DFT results

Q: What does rev-vdW-DF2 give for hexagonal WMoS2Se2 in No. 187 ((0001) in-plane biaxial strain of -3.6%, no out-of-plane cell relaxation) (remark: without LO-TO splitting)?
A: The highest zone-center phonon is 436 cm-1.

Q: What does PBEsol give for trigonal InGa2BN4 in No. 156 (remark: without LO-TO splitting)?
A: The highest zone-center phonon is 1098 cm-1.

Q: What does PET-OMat-S (machine-learned potential) give for Ta2NbMoP4 in P3m1 (remark: without LO-TO splitting)?
A: The highest zone-center phonon is 419 cm-1.

Task: estimate the SevenNet-0 (machine-learned potential) result for orthorhombic Zr2VRu3Si3 in No. 38 (remark: without LO-TO splitting).
Answer: highest zone-center phonon 415 cm-1

Q: What does r2SCAN give for zinc-blende CdSe in No. 216 (at 4 GPa) (remark: without LO-TO splitting)?
A: The highest zone-center phonon is 183 cm-1.
Measurements on CdSe (zincblende, F-43m) at ambient pressure find a zone-centre TO phonon of 169 cm⁻¹ (300 K).

Task: estimate the PET-OMat-S (machine-learned potential) result for TiTa4NbC6 in P3m1 (remark: without LO-TO splitting).
Answer: highest zone-center phonon 665 cm-1

Task: estimate the PBEsol result for tetragonal MgCdTe2 in No. 122 (remark: without LO-TO splitting).
Answer: highest zone-center phonon 256 cm-1

Q: What does PBE give for tetragonal TiZrO4 in No. 115 (remark: without LO-TO splitting)?
A: The highest zone-center phonon is 653 cm-1.
Experimentally, TiZrO4 (zirconium titanate, Zr/Ti disordered, Pbcn) has a highest zone-centre phonon of 790 cm⁻¹ (powder, Raman spectroscopy).

Task: estimate the PBE result for cubic perovskite PbSnO3 (remark: without LO-TO splitting).
Answer: highest zone-center phonon 607 cm-1

Task: estimate the PET-MAD-S 1.6 (machine-learned potential) result for rhombohedral CdZn4S3Se2 in No. 160 (remark: without LO-TO splitting).
Answer: highest zone-center phonon 333 cm-1

Task: estimate the rigid-ion Morse (force field) result for trigonal SnSiO4 in No. 150 (remark: without LO-TO splitting).
Answer: highest zone-center phonon 1046 cm-1

Q: What does CHGNet 0.3.0 (machine-learned potential) give for CuAu-ordered InGaSb2 (-1% equibiaxial strain in (001)) (remark: without LO-TO splitting)?
A: The highest zone-center phonon is 132 cm-1.

Q: What does PBEsol give for HfTiN2 in P-6m2 (remark: without LO-TO splitting)?
A: The highest zone-center phonon is 692 cm-1.

Q: What does PET-OMat-S (machine-learned potential) give for In2GaAsSb2 in Pmn21 (remark: without LO-TO splitting)?
A: The highest zone-center phonon is 226 cm-1.

Task: estimate the MACE-MPA-0 (machine-learned potential) result for B2 NiAl in No. 221 (at 4.5 GPa) (remark: without LO-TO splitting).
Answer: highest zone-center phonon 293 cm-1

Task: estimate the PET-OMat-S (machine-learned potential) result for AgAu2N in P4/mmm (-1% biaxial strain in the (001) plane) (remark: without LO-TO splitting).
Answer: highest zone-center phonon 506 cm-1

Q: What does PET-OMat-S (machine-learned potential) give for PtIn2 in Fm-3m (remark: without LO-TO splitting)?
A: The highest zone-center phonon is 127 cm-1.

Q: What does PBEsol give for an ultrathin sheet of GeSnS4 (remark: without LO-TO splitting)?
A: The highest zone-center phonon is 385 cm-1.

Q: What does PET-MAD-S 1.6 (machine-learned potential) give for trigonal TaNbN2 in No. 156 (remark: without LO-TO splitting)?
A: The highest zone-center phonon is 703 cm-1.

Q: What does PET-MAD-S 1.6+D3(BJ) (machine-learned potential) give for trigonal InGa3S4 in No. 156 (remark: without LO-TO splitting)?
A: The highest zone-center phonon is 352 cm-1.

Q: What does PBEsol give for Ta2O5 in Cmmm (-1% uniaxial strain along [010]) (remark: without LO-TO splitting)?
A: The highest zone-center phonon is 863 cm-1.

Task: estimate the PBEsol result for tetragonal InGa2P2Sb in No. 119 (fixed InGa2As2Sb cell) (remark: without LO-TO splitting).
Answer: highest zone-center phonon 302 cm-1

Q: What does GFN1-xTB (tight binding) give for trigonal Ge3C in No. 156 (remark: without LO-TO splitting)?
A: The highest zone-center phonon is 499 cm-1.

Task: estimate the PBE result for an ultrathin sheet of SnTe2 (remark: without LO-TO splitting).
Answer: highest zone-center phonon 173 cm-1